KCaI3 (No. 63); r2SCAN; V/N 40.7 Å³/atom
Rb3GdO3 (No. 63); r2SCAN; heat of formation -2.07 eV/atom
MnPtBe2 (No. 225), transition: Curie; PBE disordered spins, mean field; mean-field Curie temperature from disordered local moments 580 K
CoSiF6 (No. 148); r2SCAN+U; heat of formation -3.04 eV/atom
Sc5NiPb3 (No. 193); r2SCAN; magnetic moment per atom 0.00 Bohr magnetons per atom
AgCrF3 (No. 15); r2SCAN+U; theoretical VBM–CBM gap 0.42 eV
ordered Cs0.5Rb0.5F (No. 123); r2SCAN+rVV10; heat of formation -2.86 eV/atom
K2C2 (No. 62); r2SCAN; D_calc 1.78 g/cm^3; cohesive energy per atom 4.08 eV/atom; vs measured: K2C2 (I41/acd): density = 1.62 g/cm³ (X-ray)
Pd2SeS4 (Cmcm); r2SCAN+rVV10; magnetic moment per atom 0.00 Bohr magnetons per atom
KLi2AlF6 (No. 182); r2SCAN; V/N 13.0 Å³/atom
LaYS3 (Pnma); HSE06; theoretical smallest direct gap 1.60 eV; vs measured: LaYS3 (P21/m): band gap = 2.0 eV (at an unstated temperature)
Na2PdCl5 (No. 2), spin polarization neglected; r2SCAN; D_calc 2.78 g/cm^3; cohesive energy per atom 2.93 eV/atom
CrAl2H6 (Fm-3m); r2SCAN; heat of formation 0.01 eV/atom
CdGeN2 (No. 166); HSEsol; heat of formation 0.28 eV/atom
MnTcO3 (No. 161); PBE+U; site magnetic moment (max.) 4.13 μB; saturation magnetization 0.00 T
β-pyrochlore KOs2O6; PBEsol; D_calc 6.66 g/cm^3; total DOS at the Fermi energy 0.29 per eV per atom